Crystal; Symmetry; Method; Remark; Result; expt.
α-quartz silica; -; revPBE; doubtful: it includes the strain energy of another functional's geometry; formation energy from the elements -2.53 eV/atom; formation enthalpy = -910.6 kJ/mol (298.15 K, CODATA key value)
KLaTi2O6; I-42m, tetragonal; LDA; -; me* 0.97 mₑ; -